MACE-MPA-0 (machine-learned potential) run on bismuth telluride iodide (BiTeI), freestanding sheet (remark: without LO-TO splitting) finished: highest optical phonon frequency at Γ = 154 1/cm
PET-MAD-S 1.6 (machine-learned potential) run on CdZn2Te3 (I-4m2, no. 119) (remark: without LO-TO splitting) finished: highest optical phonon frequency at Γ = 184 1/cm
PBE+D3(BJ) run on ordered In0.5Ga0.5Se (P-3m1, no. 164) (remark: without LO-TO splitting) finished: highest optical phonon frequency at Γ = 264 1/cm
PET-OMAD-S (machine-learned potential) run on HfTaC2 (P4/mmm, no. 123), at p = 15 GPa (remark: without LO-TO splitting) finished: highest optical phonon frequency at Γ = 685 1/cm
CHGNet 0.3.0 (machine-learned potential) run on calcium tin oxide (CaSnO3) (Pm-3m, no. 221), in the unit cell of SrSnO3 (remark: without LO-TO splitting) finished: highest optical phonon frequency at Γ = 610 1/cm
GGA-PBE run on fluorite-type strontium chloride, (001) in-plane biaxial strain of +2% (remark: without LO-TO splitting) finished: highest optical phonon frequency at Γ = 174 1/cm
GGA-PBE run on Al6As2PSb3 (P31m) (remark: without LO-TO splitting) finished: highest optical phonon frequency at Γ = 389 1/cm
GGA-PBE run on cubic lutetium dihydride, (111) in-plane biaxial strain of +0.5% (remark: without LO-TO splitting) finished: highest optical phonon frequency at Γ = 1173 1/cm; vs expt.: unstrained LuH2 (Fm-3m): highest zone-centre phonon = 1200 cm⁻¹ (powder, Raman spectroscopy)